Computed values

Formula  Symmetry  Case  experiment  Method  Result
monoclinic CoGePtSi  P21, No. 4  +2.4% axial strain in the [100] direction  -  GGA-PBE  a-axis length 4.996 Å; lattice constant b 4.567 Å; c lattice constant 4.964 Å; volumetric mass density 10.62 g/cm3; mean nearest-neighbor separation 2.384 Å; minimum distance from Pt to its nearest neighbors 2.372 Å
tetragonal AsCu2  P4/nmm, No. 129  -  a = 3.788, c = 5.942 Å  r2SCAN meta-GGA  a-axis length 3.779 Å; c lattice constant 5.881 Å; volumetric mass density 7.990 g/cm3; mean nearest-neighbor separation 2.460 Å
Pb2TiSnO6  P4/mmm  -  -  GGA-PBE  a-axis length 4.060 Å; c lattice constant 8.061 Å; volumetric mass density 8.459 g/cm3; mean nearest-neighbor separation 2.156 Å
Ni4GeSi3  Pm  -  -  GGA-PBE  a-axis length 5.207 Å; lattice constant b 3.414 Å; c lattice constant 5.672 Å; volumetric mass density 6.451 g/cm3; mean nearest-neighbor separation 2.303 Å; lattice angle β of the conventional cell 90.04 deg
tetragonal neodymium cuprate (Nd2CuO4)  I4/mmm, No. 139  -  a = 3.943, c = 12.155 Å (X-ray powder diffraction), density = 7.3 g/cm³ (tetragonal)  GGA-PBEsol  a-axis length 3.894 Å; c lattice constant 11.76 Å; volumetric mass density 7.746 g/cm3; mean nearest-neighbor separation 2.148 Å; minimum distance from Nd to its nearest neighbors 2.298 Å; largest Nd–ligand distance in the first coordination shell 2.298 Å
Mn2AlF9  C2/c  -  -  PBE+U  a-axis length 7.492 Å; lattice constant b 12.48 Å; c lattice constant 7.541 Å; lattice angle β of the conventional cell 90.80 deg
monoclinic CdMg3O6Zn2  Pm, No. 6  -  -  r2SCAN meta-GGA  a-axis length 5.698 Å; lattice constant b 3.273 Å; c lattice constant 8.053 Å; volumetric mass density 4.556 g/cm3; mean nearest-neighbor separation 1.977 Å; lattice angle β of the conventional cell 90.04 deg
trigonal C4Ge2Nb3Si3  P3m1, No. 156  external pressure of 20 GPa  -  GGA-PBE  a-axis length 3.048 Å; c lattice constant 19.40 Å; volumetric mass density 5.917 g/cm3; mean nearest-neighbor separation 2.015 Å; Nb-site bond length averaged over the 4 nearest neighbours 2.231 Å